Simulation summary

Compound & Space group & Case & Theory & Remark & Result & experimental value \\
\hline
CrCo₂ intermetallic & No. 69 & - & DFT-r2SCAN & - & volume per atom 10 Å³ per atom & - \\
potassium lithium magnesium sulfide KLiMgS₂ & No. 119 & - & DFT-PBEsol & - & bulk modulus B 27 GPa & - \\
Cu₃PSe₄ & No. 215 & biaxial ε_∥ = +1%, (001) plane & SCAN & - & N(E) within ~0.2 eV of E_F 0.313 states/eV per atom & - \\
VRh & Cmmm & +1.6% uniaxial strain along [001] & DFT-r2SCAN & - & lowest zone-center optical phonon frequency (negative if imaginary) 141.4 1/cm & - \\
MgRuIrSn intermetallic & No. 216 & - & DFT-HSE06 & - & volume per atom 15 Å³ per atom & - \\
sodium lithium strontium oxide Na₃LiSr₂O₄ & No. 8 & biaxial ε_∥ = +1%, (100) plane & DFT-HSE06 & - & calculated bandgap energy 4.4 eV & - \\
FeCo2Ga & Fm-3m & +1.6% biaxial strain in the (001) plane & DFT-HSE06 & - & volume per atom 12 Å³ per atom & unstrained FeCo2Ga (Fm-3m): volume = 11.80 Å³/atom (diffraction) \\
yttrium zirconium oxide Y₂ZrO₅ & No. 63 & - & DFT-r2SCAN & - & volume per atom 14 Å³ per atom & - \\
Ta2InC & R3m & - & r²SCAN+rVV10 & - & volume per atom 15 Å³ per atom & - \\
yttrium selenide Y₂Se₃ & No. 167 & - & B3PW91 & - & lowest zone-center optical phonon frequency (negative if imaginary) 64.52 1/cm & - \\
iron cobalt sulfide FeCoS₂ & No. 115 & constrained to the MnCoS₂ lattice & r²SCAN+rVV10 & without LO-TO splitting & top zone-centre optical mode 404 1/cm & - \\
Li₂TeSeO₆F₂ & No. 8 & - & r²SCAN+D4 & - & calculated bandgap energy 3.4 eV & - \\